First-principles data

r2SCAN run on orthorhombic Hf2Zr (Pmma, orthorhombic) finished: theoretical band gap = 0.00 eV
HSE06 run on trigonal Lu2H2TeSe (P3m1, trigonal) finished: theoretical band gap = 2.24 eV
HSE06 run on monoclinic K4Cu4AlF15 (Pm, monoclinic) finished: theoretical band gap = 4.61 eV
r2SCAN run on layered LiRhO2 (R-3m) finished: theoretical band gap = 1.85 eV
HSE06 run on monoclinic Zr3N2Se2Br2 (C2/m, monoclinic) finished: theoretical band gap = 1.39 eV
PBE0 run on SrThF6 (P-6m2) finished: theoretical band gap = 8.82 eV
HSE06 run on cubic Ru2SiS4 (Fd-3m, cubic) finished: theoretical band gap = 0.47 eV
HSE06 run on monoclinic palladium trichloride (C2/m, monoclinic) finished: theoretical band gap = 0.26 eV
HSE06 run on rhombohedral CsInS2 (R-3m, rhombohedral) finished: theoretical band gap = 2.94 eV
HSE06 run on orthorhombic BaAg2SiS4 (I222, orthorhombic) finished: theoretical band gap = 1.95 eV [lab value: BaAg2SiS4 (I-42m): band gap 2.2 eV (powder, diffuse reflectance)]
PBE0 run on Cs2NaAlF6 (Fm-3m) finished: theoretical band gap = 9.82 eV
HSE06+D3 run on cubic zinc indium sulfide (Fd-3m, cubic) finished: theoretical band gap = 2.62 eV [lab value: band gap 2.0 eV (powder, UV-vis absorption edge)]
rev-vdW-DF2 run on TiBr3 (Pm-3m) finished: theoretical band gap = 0.00 eV
vdW-DF3-opt2 run on irarsite (IrAsS) (P213, cubic) finished: theoretical band gap = 1.53 eV
PBE run on Ag2CuMnO4 (P2/m) finished: theoretical band gap = 0.09 eV
r2SCAN run on Os5Ir7 (R-3), no spin finished: theoretical band gap = 0.00 eV